Calculated properties

crystal & space group & system & functional & calculated band gap E_g [eV] & measured \\
\hline
tin(IV) selenide & Fd-3m, #227 & - & HSE06@PBE & 0.94 & SnSe2 (P-3m1): band gap = 1.02 eV \\
α-zirconium (11-20) & - & 9.7 Å thick layer & PW91 & 0.00 & bulk Zr (P63/mmc): band gap = 0 eV (a metal, no gap) \\
Mo2SeS3 & Cm, #8 & - & GLLB-SC & 1.20 & Mo2SeS3 (alloy, P63/mmc): optical gap = 1.79 eV (1 layer, photoluminescence) \\
indium monotelluride & R3m, #160 & two-dimensional structure, 2 monolayers & DFT (LDA) & 0.88 & InTe (P63/mmc): band gap = 2.1 eV (film, 1 layer, scanning tunnelling spectroscopy) \\
rh-indium(III) oxide (0001) & - & 9.7 Å thick layer & HSE06@PBE & 2.81 & bulk In2O3 (corundum type, R-3c): band gap = 3.0 eV (approximate) \\
aluminum arsenide & - & slab cut parallel to the (110) plane, about 14 Å thick, with phosphorus in place of the outermost arsenic & DFT-HSE06 & 1.51 & - \\
rutile stannic oxide (001) & - & 6.4 Å thick layer & revTPSS & 1.02 & bulk SnO2 (tetragonal, P42/mnm): band gap = 3.6 eV \\
niningerite (magnesium sulphide) & - & - & HSE06@PBE & 3.90 & - \\
rhombohedral antimony triselenide & - & two-dimensional structure, 2 monolayers & DFT (LDA) & 0.24 & bulk Sb2Se3 (Pnma): band gap = 1.18 eV (298 K) \\
NbTiN2 & P4/mmm, #123 & - & DFT-PBEsol & 0.00 & - \\
indium(III) phosphide & - & slab cut parallel to the (110) plane, about 8 Å thick, with arsenic in place of the outermost phosphorus & DFT-PBE & 1.06 & - \\
AlN & P-6m2 & - & vdW-DF-C09 & 1.89 & AlN (P63mc): band gap = 6.28 eV \\